{"compound": "SrPbTi2O6", "space_group": "P4/mmm", "system": "-2% biaxial strain in the (001) plane", "method": "HSE03", "computed direct band gap [eV]": 2.984}
{"compound": "PbCaTi2O6", "space_group": "R3m", "method": "HSE06", "computed direct band gap [eV]": 3.903}
{"compound": "Zn2Pb2SeSTe2", "space_group": "P3m1", "method": "HSE06@PBE", "computed direct band gap [eV]": 1.791}
{"compound": "SiGe", "space_group": "P-3m1", "method": "LDA", "remark": "doubtful: the gap is so narrow that the bands may be crossed or inverted", "computed direct band gap [eV]": 0.035}
{"compound": "1T-HfS2", "space_group": "P-3m1", "system": "-0.8% biaxial strain in the (0001) plane", "method": "PW91", "computed direct band gap [eV]": 1.737}
{"compound": "ZnHgI4", "space_group": "P-4m2", "system": "-1.2% biaxial strain in the (001) plane", "method": "LDA", "computed direct band gap [eV]": 1.328}
{"compound": "NbYO4", "space_group": "P-4m2", "system": "at 2 GPa", "method": "GW (G₀W₀@PBE)", "computed direct band gap [eV]": 3.132, "experiment": "NbYO4 (monoclinic fergusonite, C2/c) at ambient pressure: band gap = 4.55 eV (powder, UV-vis diffuse reflectance)"}
{"compound": "TiPbSr2O6", "space_group": "P4mm", "method": "HSE06", "computed direct band gap [eV]": 2.768}
{"compound": "InCsSe3", "space_group": "P21/c", "system": "on the lattice of CsInTe3", "method": "PBE", "computed direct band gap [eV]": 1.518}
{"compound": "Zn2SeS", "space_group": "P3m1", "method": "PBEsol", "computed direct band gap [eV]": 1.437}
{"compound": "SnGe2S3", "space_group": "I4/mmm", "method": "PBE", "remark": "doubtful: the gap is so narrow that the bands may be crossed or inverted", "computed direct band gap [eV]": 0.085}
{"compound": "Ga4SeS3", "space_group": "P3m1", "system": "+1.2% uniaxial strain along [1-100]", "method": "LDA", "computed direct band gap [eV]": 1.054}
{"compound": "Mo4S5Se3", "space_group": "P3m1", "system": "-2% biaxial strain in the (0001) plane", "method": "GFN1-xTB (tight binding)", "remark": "doubtful: it relaxed to a cell whose proportions differ from the given one's by over 8%", "computed direct band gap [eV]": 0.266}
{"compound": "VAlCd4O8", "space_group": "P2/m", "system": "on the lattice of Zn4AlVO8", "method": "PBE", "computed direct band gap [eV]": 0.652}
{"compound": "Sn3PbBa2O9", "space_group": "P4/mmm", "system": "+2.4% shear strain between [100] and [001]", "method": "revPBE", "computed direct band gap [eV]": 1.024}
{"compound": "Ge2SbAsTe5", "space_group": "P3m1", "system": "-1.6% uniaxial strain along [1-100]", "method": "HSE06@PBE", "remark": "doubtful: the step to a band edge, which was taken from another method's bands, may not hold here", "computed direct band gap [eV]": 0.376}
{"compound": "rhombohedral NbKO3", "space_group": "R3m", "method": "r2SCAN", "computed direct band gap [eV]": 3.482}
{"compound": "Li3SnC2", "space_group": "Imm2", "system": "at 2 GPa", "method": "PBE", "remark": "doubtful: the gap is so narrow that the bands may be crossed or inverted", "computed direct band gap [eV]": 0.665}
{"compound": "ZrO2", "space_group": "P42/nmc", "system": "+0.75% biaxial strain in the (110) plane", "method": "PBE", "computed direct band gap [eV]": 4.082, "experiment": "ZrO2 (tetragonal, P42/nmc): smallest direct gap = 5.87 eV (film, nanostructure, 5 nm layers in Al2O3 nanolaminate, Al2O3 absorption subtracted, optical transmission and reflection)"}
{"compound": "AlTaO4", "space_group": "I41/amd", "method": "HSE06@PBE", "computed direct band gap [eV]": 5.993}
{"compound": "Si7Ge", "space_group": "P-43m", "method": "LDA", "computed direct band gap [eV]": 0.278}
{"compound": "GeSnS2Se2", "system": "free-standing 2D crystal, -1.2% uniaxial strain along a shortest lattice vector", "method": "HSEsol", "computed direct band gap [eV]": 1.316}
{"compound": "KAgBr2", "space_group": "P-3m1", "system": "-0.75% biaxial strain in the (0001) plane", "method": "r2SCAN", "computed direct band gap [eV]": 2.957}
{"compound": "ilmenite-type ZnGeO3", "space_group": "R-3", "method": "HSE06@PBE", "computed direct band gap [eV]": 4.070}
{"compound": "Zr2HfPb3O9", "space_group": "P3m1", "system": "+3% biaxial strain in the (0001) plane, other dimensions held", "method": "HSE06@PBE", "computed direct band gap [eV]": 4.148}
{"compound": "cubic perovskite SnCsI3", "method": "PBE+SOC", "remark": "doubtful: the gap is so narrow that the bands may be crossed or inverted", "computed direct band gap [eV]": 0.111}
{"compound": "AlInO3", "space_group": "P63/mmc", "system": "at 4.5 GPa", "method": "HSE06@PBE", "computed direct band gap [eV]": 4.522}
{"compound": "TiHfS4", "space_group": "P-4m2", "method": "GW (G₀W₀@PBE)", "computed direct band gap [eV]": 1.058}
{"compound": "SnSi5C6", "space_group": "R3", "system": "+1.6% biaxial strain in the (0001) plane, other dimensions held", "method": "GFN1-xTB (tight binding)", "computed direct band gap [eV]": 3.126}
{"compound": "CuCsO2", "space_group": "Cmcm", "system": "+0.75% biaxial strain in the (001) plane", "method": "PBEsol", "computed direct band gap [eV]": 1.193}
{"compound": "VNbO5", "space_group": "Cm", "method": "PBE", "computed direct band gap [eV]": 2.023}
{"compound": "In3ScO6", "space_group": "P-3m1", "system": "+0.8% uniaxial strain along [11-20]", "method": "PBE", "computed direct band gap [eV]": 1.197}